Computed values

HSEsol gives a cubic HgTe(1 1 0) slab in #216 (14.0 Å film) an ionization potential of 5.3 eV. In the lab, HgTe (F-43m) shows an ionisation energy of 5.5 eV (photoelectric threshold).
revTPSS predicts that a HfZrO4(0 1 0) slab in #7 (10.5 Å film) has an ionization potential of 7.1 eV.
r²SCAN+rVV10 gives a sheet of MoSSe in P-3m1 (2 layers) an ionization potential of 6.0 eV.
GGA-PBE gives the (0001) surface of β-Ge3N4 in P63/m (4.6 Å film) an ionization potential of 6.2 eV.
GGA-PBEsol gives the (11-20) surface of Ga2PAs in P3m1 (7.8 Å film) an ionization potential of 5.4 eV.
HSE predicts that a 2D form of Zr2N2ClBr in #160 (1 layer) (remark: doubtful) has an ionization potential of 7.0 eV.
LDA gives a sheet of SnPtS2Se2 in Pm (1 layer) (remark: doubtful) an ionization potential of 5.6 eV.
LDA predicts that a 2D form of tetragonal CuI (2 layers) has an ionization potential of 4.8 eV. Experiment gives CuI (F-43m) an ionisation energy of 6 eV (photoemission threshold).
GGA-PBEsol predicts that a 2D form of HfPtS4 has an ionization potential of 6.0 eV.
GGA-PBE predicts that a (100) film of HfO2 (about 10 Å thick) has an ionization potential of 7.1 eV.
GGA-PBE gives a SrCeO3(11-20) slab in #156 (3.9 Å film) an ionization potential of 4.5 eV.
r²SCAN+D3(BJ)-ATM gives an In2O3(0 1 0) slab in #60 (5.5 Å film) an ionization potential of 6.5 eV. Experiment gives In2O3 (Ia-3) an ionisation energy of 8.15 eV.
r²SCAN predicts that a 2D form of 1T-PtSe2 in #164 (2 layers) has an ionization potential of 5.3 eV.
HSE06@PBE gives a rock-salt SnTe(1 1 0) slab (13.6 Å film) an ionization potential of 4.6 eV.
LDA gives the (100) surface of CsCNS in Pnma (15.9 Å film) an ionization potential of 5.7 eV.
HSE06@PBE predicts that a GeHfO4(10-10) slab in #186 (5.2 Å film) has an ionization potential of 7.0 eV.
LDA gives an In3PAs2(11-20) slab in #156 (8.6 Å film) an ionization potential of 5.2 eV.
GGA-PBE predicts that a K4OI2(1 0 0) slab in #139 (5.4 Å film) has an ionization potential of 3.1 eV.
GGA-PBE gives a SrLi4CTe(11-20) slab in #160 (10.6 Å film) (remark: doubtful: the cells may differ in a second way, such as a distortion that only some of them made, so their differences needn't come from the stated change) an ionization potential of 2.7 eV.
r²SCAN predicts that a SnGe3(11-20) slab in #156 (6.2 Å film, hydrogen-capped) has an ionization potential of 5.1 eV.
HSE06@PBE predicts that a CaZnF4(0 0 1) slab in #88 (11.2 Å film) has an ionization potential of 10.3 eV.
GGA-PBEsol gives the (10-10) surface of NaSrAs in P-62m (13.5 Å film) an ionization potential of 2.8 eV.
GGA-PBEsol predicts that the (001) surface of MgF2 in Pa-3 (9.9 Å film) has an ionization potential of 8.3 eV.
optB88-vdW gives a 2D form of SnPt2S6 in #162 (1 layer) an ionization potential of 6.7 eV.
PBEsol+D3 predicts that a rutile SnO2(1 0 0) slab (11.9 Å film) has an ionization potential of 7.9 eV. Measurements on SnO2 (rutile, P42/mnm) find an ionisation energy of 8.5 eV.
LAK gives a 2D form of β-GaSe in #194 (4 layers) an ionization potential of 5.5 eV. As measured, GaSe (phase not stated) has an ionisation energy of 5.4 eV.
PBE+D3(BJ) predicts that a GaAlAsBi(11-20) slab in #160 (4.3 Å film) has an ionization potential of 4.9 eV.
rev-vdW-DF2 gives a 2D form of Ge2Sb2Se5 in #164 (1 layer) an ionization potential of 5.5 eV.
RPBE gives a zinc-blende BAs(1 1 0) slab (11.9 Å film) an ionization potential of 5.0 eV.
AM05 predicts that an InGaP2(11-20) slab in #156 (4.0 Å film) has an ionization potential of 5.5 eV.
GGA-PBE gives an Al4As3Sb(11-20) slab in #160 (6.2 Å film) an ionization potential of 5.1 eV.
MS2 predicts that the (010) surface of SnGe3Te4 in Cm (6.3 Å film) has an ionization potential of 4.7 eV.